First-principles data

PBEsol run on GaHf2Ge3 (space group R-3m, rhombohedral) finished: lowest optical phonon frequency at Γ (imaginary shown as negative) = -102.3 1/cm
LDA run on CdPb3SSe3 (space group Imm2, orthorhombic), -0.5% biaxial strain in the (001) plane finished: calculated band gap = 0.67 eV
PBEsol run on Na3K3SbAs2H3 (space group R3, rhombohedral) finished: harmonic mean of the directional hole effective masses = 0.795 m_e, modulus of rigidity (Hill average) = 7.60 GPa, modulus of elasticity (Hill average) = 19.73 GPa, highest zone-center phonon frequency of the computed cell = 1925 1/cm, excess enthalpy over a mechanical mixture of P3m1 KNaSbH and P3m1 KNaAsH = 2.479 meV/atom, Poisson's ratio (Voigt–Reuss–Hill average) = 0.298
HSEsol run on GaCdZn2Sr (space group I4mm, tetragonal) finished: DOS near E_F (about ±0.2 eV) = 0.350 states/eV per atom
PET-OMat-S (machine-learned potential) run on TlKS2 (space group P-6m2, hexagonal) finished: single-crystal elastic constant C44 = 6.71 GPa, Poisson's ratio (Voigt–Reuss–Hill average) = 0.335, longitudinal sound velocity v_l (polycrystalline) = 2.507 km/s, polycrystalline shear wave velocity = 1.248 km/s, elastic-constant Debye temperature T_D = 132.3 K
PBEsol run on RhMoZrHf (space group F-43m, cubic) finished: mean atomic volume = 17.2 Å3/atom
HSE06 run on In6PSb5 (space group C222, orthorhombic), at 0.5 GPa finished: mean atomic volume = 33.0 Å3/atom
r²SCAN run on PbLa2SrO6 (space group R-3, rhombohedral) finished: mean atomic volume = 16.7 Å3/atom
rev-vdW-DF2 run on TaTiSb (space group I4/mmm, tetragonal) finished: mean atomic volume = 19.4 Å3/atom
HISS run on MoRb3O3F3 (space group R3, rhombohedral) (remark: without LO-TO splitting) finished: top zone-centre optical mode = 973 1/cm
LDA run on Sn4Rh4CaSr (space group Cmmm, orthorhombic), +3% uniaxial strain along [001] finished: DOS near E_F (about ±0.2 eV) = 0.522 states/eV per atom
PBEsol run on Rb4HICl2 (space group Cmmm) (remark: doubtful: the cell and its end members may not have kept one structure) finished: excess enthalpy over a mechanical mixture of Cmmm Rb4HCl3 and Cmmm Rb4HI3 = 2.833 meV/atom
PBEsol run on CuBS2 (space group P21) finished: formation energy from the elements = -0.33 eV per atom
MACE-MPA-0+D3(BJ) (machine-learned potential) run on IrCuK2H6 (space group P-3m1, trigonal), +1% biaxial strain in the (0001) plane finished: mean atomic volume = 13.5 Å3/atom
HSE06 run on GaCo2Fe (space group Fm-3m, cubic) finished: calculated band gap = 0.00 eV [experimental value: band gap = 0 eV (metallic, no gap)]
SevenNet-l3i5 (machine-learned potential) run on Cd5OSe4 (space group I-4m2) finished: formation energy from the elements = -0.66 eV per atom
vdW-DF2 run on Au3Cu2Ca (space group P6/mmm, hexagonal) finished: DOS near E_F (about ±0.2 eV) = 0.401 states/eV per atom
PBEsol run on In2Sc4AsTe (space group Cmmm, orthorhombic) finished: DOS near E_F (about ±0.2 eV) = 0.690 states/eV per atom, modulus of rigidity (Hill average) = 16.81 GPa, modulus of elasticity (Hill average) = 46.53 GPa, Poisson's ratio (Voigt–Reuss–Hill average) = 0.384, longitudinal sound velocity v_l (polycrystalline) = 4.044 km/s, polycrystalline shear wave velocity = 1.758 km/s
r²SCAN run on In2RuFeSc2 (space group Amm2, orthorhombic), +3.6% uniaxial strain along [100] (remark: without LO-TO splitting) finished: top zone-centre optical mode = 281 1/cm
HSE06 run on Sr2Pb4Te5S (space group C2/m), on the lattice of Sr2Sn4Te5S (remark: without LO-TO splitting) finished: top zone-centre optical mode = 210 1/cm
r²SCAN run on Mg3AsClI2 (space group Pm, monoclinic) finished: ⟨ε_∞⟩ = 3.885, long-wavelength index of refraction (isotropic average) = 1.971
r²SCAN run on PtAg (space group P4/mmm, tetragonal), 3 + 3 superlattice finished: phonon-limited basal-plane resistivity at room temperature = 14.46 μΩ cm, phonon resistivity ρ_ph parallel to c at room temperature = 26.70 μΩ cm, λ_e-ph = 0.609, electron mean free path (EMFP) at room temperature = 7.587 nm
r²SCAN run on TaNb3W2C3 (space group P3m1) finished: electron-phonon resistivity at 300 K = 22.0 μΩ cm
PET-OMAD-S (machine-learned potential) run on ZnMgO2 (space group P4/nmm, tetragonal), at 1.5 GPa finished: mean phonon thermal conductivity κ_ph at a temperature of 300 K = 11.08 W/m·K, basal-plane (⊥ c) lattice thermal conductivity at room temperature = 11.48 W/m·K, c-axis lattice thermal conductivity at room temperature = 10.28 W/m·K, average lattice thermal conductivity of the isotopically pure crystal at room temperature = 11.30 W/m·K
PBEsol run on AuBGeO4 (space group I-4, tetragonal) (remark: doubtful) finished: harmonic mean of the directional hole effective masses = 2.782 m_e
GFN1-xTB (tight binding) run on SiGe (space group R-3m, rhombohedral), +1.5% biaxial strain in the (0001) plane finished: strain energy = 4.959 meV/atom, average in-plane stress (tensile positive) = 2.225 GPa
r²SCAN run on SrAlPdGe2 (space group I-4m2) finished: mean atomic volume = 19.9 Å3/atom
PBEsol run on Nb2ZrC2 (space group Immm, orthorhombic) finished: K_0 = 209 GPa
SCAN run on CoSi2Al6 (space group P-62m, hexagonal) finished: DOS near E_F (about ±0.2 eV) = 0.205 states/eV per atom
rVV10 run on Cu2Si2S3O3 (space group Pmm2, orthorhombic) finished: mean atomic volume = 16.6 Å3/atom
PET-OMat-S (machine-learned potential) run on Al3Rh (space group P63/mmc, hexagonal) finished: formation energy from the elements = -0.64 eV per atom
r²SCAN run on Zn2Cu2CdSe5 (space group R3m, rhombohedral) finished: DOS near E_F (about ±0.2 eV) = 0.481 states/eV per atom